DFT results

DFT-PBEsol run on Ni in No. 225, (111)-layered antiferromagnetic order finished: volumetric mass density = 9.437 g/cm3, mean nearest-neighbour (NN) spacing = 2.444 Å; vs lab value: Ni (fc cubic, Fm-3m): density 8.91 g/cm³ (293 K)
DFT-PBEsol run on Ca₂AuSbS₄ in No. 47, P = 1.5 GPa finished: density of states within about 0.2 eV of the Fermi energy = 0.117 states/eV per atom
revPBE run on ZrTa5C6 in P-3m1 (remark: doubtful: it includes the strain energy of another functional's geometry) finished: formation energy from the elements = -0.71 eV atom⁻¹
Tersoff (force field) run on Ge₃Si₅ in No. 8, +1.5% [100] uniaxial strain, lateral dimensions fixed finished: total energy per atom referenced to zero strain = 2.552 meV atom⁻¹, uniaxial stress (+ tensile, − compressive) = 2.581 GPa
DFT-PBEsol run on GeSi₇ in No. 160, under uniaxial strain of +3% in the [0001] direction finished: atomic volume = 20.8 Å³ per atom
DFT (r2SCAN) run on δ-GaSe in P63mc, -0.5% uniaxial strain along [11-20] finished: directional harmonic mean hole mass ⟨1/m_h*⟩⁻¹ = 0.313 m0; vs lab value: GaSe (P63mc): hole mass 2.16 m_e (film, 1 layer, in the basal plane, room-temperature ARPES)
DFT-PBEsol run on GeSn₂N₄ in No. 6 finished: average electron effective mass = 0.14 m0
DFT-PBE run on MgZn₃S₄ in No. 25 finished: atomic volume = 20.9 Å³ per atom
HSE06@PBE run on HfSe2, sheet, +0.8% uniaxial strain in its plane, at right angles to a shortest lattice vector finished: calculated band-gap energy = 1.23 eV
SevenNet-0 (machine-learned potential) run on NbTaC in R3m finished: formation energy from the elements = -0.57 eV atom⁻¹
DFT-PBEsol run on W2Mo2S7Se in P3m1, -1% biaxial strain in the (0001) plane finished: directional harmonic mean hole mass ⟨1/m_h*⟩⁻¹ = 0.903 m0
DFT (r2SCAN) run on In3GaSe4 in I-42m, -0.75% uniaxial strain along [001] finished: atomic volume = 27.1 Å³ per atom
hybrid DFT (HSE06) run on In₂CS in No. 160 finished: calculated E_g (direct) = 0.418 eV
PET-MAD-S 1.6 (machine-learned potential) run on Ga₄B₂N₃Sb₃ in No. 8 finished: formation energy from the elements = 0.06 eV atom⁻¹
DFT (LDA) run on La2ScTa in Pmm2 finished: atomic volume = 24.5 Å³ per atom
DFT-PBEsol run on rock-salt NaF in No. 225 finished: calculated E_g (direct) = 6.244 eV; vs lab value: band gap 11.5 eV (approximate)
DFT-PBE run on TiSSe, freestanding sheet finished: valence band maximum below the vacuum level = 6.16 eV
DFT (LDA) run on CuTe, sheet finished: workfunction = 4.67 eV
PET-OMat-S (machine-learned potential) run on Pt₄S₃Se₃Te₂ in No. 6, under uniaxial strain of -1.6% in the [010] direction (remark: doubtful: it relaxed to a cell whose proportions differ from the given one's by over 8%) finished: atomic volume = 23.8 Å³ per atom
DFT (r2SCAN) run on Sc₅InN₆ in No. 123 finished: atomic volume = 11.7 Å³ per atom
hybrid DFT (HSE06) run on ScCu₂InO₄ in No. 164, -1% isotropic strain within the (0001) plane finished: calculated E_g (direct) = 3.155 eV
PBE+D3(BJ) run on V₂Se₃Te in No. 156 (remark: doubtful) finished: c-axis unscreened plasma energy = 1.289 eV, ρλ figure of merit for c-axis transport = 94.53 10⁻¹⁶ Ω m²
DFT-PBEsol run on Fe2PtNi in Pmmm finished: formation energy from the elements = -0.12 eV atom⁻¹
DFT-PBEsol run on GeSe, freestanding sheet, uniaxial strain of +3% parallel to the shortest primitive vector finished: in-plane lateral strain = -1.920 %